Compound & Space group & System & experiment & Theory & Remark & ω$_{max}$(Γ) [cm-1] \\
\hline
tetragonal Ba$_2$VO$_4$ & #139 & +3% biaxial strain in the (100) plane, other dimensions held & - & MACE-MPA-0 (machine-learned potential) & without LO-TO splitting & 465 \\
orthorhombic Zn$_2$Cl$_3$Br & #25 & - & - & PET-OMat-S+D3(BJ) (machine-learned potential) & without LO-TO splitting & 299 \\
hexagonal zirconium disulfide (ZrS$_2$) & #186 & -4.5% biaxial strain in the (0001) plane & unstrained ZrS2 (1T trigonal, P-3m1): highest zone-centre phonon 334 cm⁻¹ (300 K, micro-Raman spectroscopy) & r2SCAN+D3(BJ) & without LO-TO splitting & 389 \\
BiSbGeO5 & Cm & +0.8% uniaxial strain along [001] & - & DFT-r2SCAN & without LO-TO splitting & 896 \\
monoclinic Ta$_2$NbRu$_6$Pt$_3$ & #12 & at 4 GPa & - & DFT-r2SCAN & without LO-TO splitting & 243 \\
In6N3PAs2 & P31m & at 4 GPa & - & DFT-PBEsol & without LO-TO splitting & 512 \\
monoclinic In$_4$Se$_5$S & #8 & -2.4% uniaxial strain along [010] & - & rVV10 & without LO-TO splitting & 265 \\
tetragonal MoPtNi$_2$ & #139 & - & - & SevenNet-0 (machine-learned potential) & doubtful: it relaxed to a cell whose proportions differ from the given one's by over 8%; without LO-TO splitting & 220 \\
SrYPt2Zn2 & P-3m1 & - & - & DFT-PBEsol & without LO-TO splitting & 204 \\
hexagonal LuCuSi & #186 & +3% biaxial strain in the (0001) plane & - & DFT-HSE06 & without LO-TO splitting & 283 \\
monoclinic Cu$_2$MgIn$_2$Se$_5$ & #8 & - & - & MACE-MPA-0+D3(BJ) (machine-learned potential) & without LO-TO splitting & 299 \\
B19 TiPd & #51 & -1.2% biaxial strain in the (100) plane & - & PET-MAD-S 1.6 (machine-learned potential) & without LO-TO splitting & 247 \\
monoclinic AgCuGa$_2$Te$_3$S & #8 & +3% biaxial strain in the (001) plane, other dimensions held & - & PET-MAD-S 1.6+D3(BJ) (machine-learned potential) & without LO-TO splitting & 281 \\
SrMn2C2 & I4/mmm & - & - & HISS & without LO-TO splitting & 550 \\
trigonal KAgPtF$_6$ & #149 & on the lattice of RbAgPtF6 & - & DFT-r2SCAN & without LO-TO splitting & 569 \\
monoclinic SrAg$_2$SiSTe$_3$ & #8 & - & - & DFT-HSE06 & without LO-TO splitting & 508 \\
rhombohedral CuBiS$_2$ & #166 & - & - & r2SCAN+D4 & without LO-TO splitting & 426 \\
rhombohedral Ge$_2$ScSbSe$_5$ & #160 & - & - & r2SCAN+rVV10 & without LO-TO splitting & 278 \\
tetragonal Mg$_3$Sc$_2$Fe & #123 & - & - & AM05 & without LO-TO splitting & 291 \\
tetragonal Ta$_2$CoRu$_5$ & #139 & at 6 GPa & - & DFT-PBEsol & without LO-TO splitting & 269 \\
wurtzite cadmium oxide & - & - & CdO (rocksalt, Fm-3m): highest zone-centre phonon 262 cm⁻¹ (infrared measurements) & DFT-r2SCAN & without LO-TO splitting & 436 \\
IrPdO4 & Cmmm & +2.25% biaxial strain in the (001) plane & - & DFT-r2SCAN & without LO-TO splitting & 681 \\
orthorhombic Ta$_3$W$_4$Ru & #25 & - & - & PET-OMAD-S (machine-learned potential) & without LO-TO splitting & 254 \\
tetragonal TiNi$_4$ & #87 & - & - & HISS & without LO-TO splitting & 248 \\